Computed values

According to r²SCAN, Rb2NaTiOF5 (I4mm) has a calculated band gap of 4.6 eV. At the r²SCAN level, ordered GaSb0.75P0.25 (P-43m) (under uniaxial strain of -3% in the [111] direction) shows an energy relative to the unstrained cell of 8.602 meV/atom and a uniaxial stress, positive in tension of -3.450 GPa. According to r²SCAN+rVV10, YGaSi2 (P4/mmm) (remark: doubtful) has a mean Fermi velocity of 8.012 10⁵ m/s. According to r²SCAN, AlN (aluminum nitride) (P42/mnm) has a bulk modulus of 200 GPa. As measured, AlN (wurtzite, P63mc) has a bulk modulus of 210 GPa (300 K, adiabatic, derived from single-crystal stiffnesses). According to PBEsol, AgNbO3 (silver niobate) (R-3c) has a lowest optical phonon at the zone centre (negative if imaginary) of -170.8 cm⁻¹. At the r²SCAN-L level, Ag4Cl3Br (Pm-3m) shows a volume of 22 Å³ per atom. At the LDA level, NaGaO2 (sodium gallate) (I-42d) (-1% isotropic strain within the (100) plane) shows a volume of 12 Å³ per atom. In experiments on unstrained NaGaO2 (Pna21), the volume is 13.12 Å³/atom (diffraction). At the r²SCAN level, ordered GaP0.25As0.25Sb0.5 (R3m) (P = 4.5 GPa) shows a lattice constant a of 4.050 Å, a lattice constant c of 39.85 Å, a density of 5.529 g/cm³, a mean distance to the nearest neighbour of 2.425 Å, a shortest distance from Sb to its first shell of neighbours of 2.533 Å and a longest distance from Sb to its first shell of neighbours of 2.597 Å. At the r²SCAN level, CrGe2 (I4/mmm) shows a density of 8.021 g/cm³, a mean distance to the nearest neighbour of 2.557 Å, a lattice constant a of 3.204 Å, a lattice constant c of 7.954 Å and a mean distance from the Ge site to its 10 nearest neighbours of 2.637 Å. According to PET-OMat-S (machine-learned potential), RhNiSi4 (R-3m) has a volume of 14 Å³ per atom. According to PBEsol, Ca3Hf2ZrN6 (C2/m) has a formation energy of -1.7 eV per atom. At the r²SCAN level, MgTiO3 (Cmcm) (on the lattice of MgSiO3) shows a calculated band gap of 2.0 eV. As measured, unstrained MgTiO3 (geikielite, R-3) has a band gap of 3.7 eV. According to rMS-RPBEl, ordered In0.5Al1.5NP (P3m1) has a formation energy of -0.3 eV per atom. According to r²SCAN+rVV10, MgSnBi2 (I-42d) has a volume of 37 Å³ per atom. According to r²SCAN, Nb5Pt (C2/m) has a volume of 18 Å³ per atom. According to PBEsol, YScIn2N4 (P4mm) (-2% isotropic strain within the (001) plane) (remark: without LO-TO splitting) has a highest zone-center phonon frequency of 584 cm⁻¹. At the PET-OMat-S (machine-learned potential) level, Zr2TaIn (P4/mmm) shows a formation energy of -0.1 eV per atom. According to LDA, LaPdAuZn (R3m) has a volume of 20 Å³ per atom. According to LDA, SrRu2O6 (P-31m) ([1-100], [0001] shear strain component = +2.25%) has an energy relative to the unstrained cell of 0.935 meV/atom and a shear stress of 1.019 GPa. At the PBEsol+DMFT level, NiCuTe (F-43m) (P = 20 GPa) shows a largest lasting moment of a d shell in the paramagnet of 0.035 μB, a largest instantaneous moment of a d shell of 0.888 μB and a mass enhancement of the quasiparticles of 1.109. According to r²SCAN, ordered Ba0.75Sr0.25S0.25Se0.75 (Pmmm) has a density of 4.641 g/cm³, a mean distance to the nearest neighbour of 3.219 Å, a lattice constant a of 4.591 Å, a lattice constant b of 6.515 Å, a lattice constant c of 9.192 Å and a mean distance from Ba to its 6 nearest neighbours of 3.266 Å. At the r²SCAN+rVV10 level, PtNi (R-3m) (+0.5% isotropic strain within the (11-20) plane) shows a net magnetic moment of 0.6 μB per atom. Experiment gives unstrained PtNi (disordered, Fm-3m) a saturation moment per atom of 0.25 μB (disordered, vibrating sample magnetometer). According to r²SCAN, CsRbMg3SiAs4 (P2) has a density of 3.678 g/cm³, a mean distance to the nearest neighbour of 2.757 Å, a lattice constant a of 6.121 Å, a lattice constant b of 6.115 Å, a lattice constant c of 8.011 Å and a β of the conventional cell of 111.3 °. According to r²SCAN, ordered Zn0.25Hg0.75Se (Amm2) has a density of 7.362 g/cm³, a mean distance to the nearest neighbour of 2.569 Å, a lattice constant a of 4.262 Å, a lattice constant b of 8.564 Å, a lattice constant c of 12.15 Å and a mean distance from the Se site to its 4 nearest neighbours of 2.624 Å.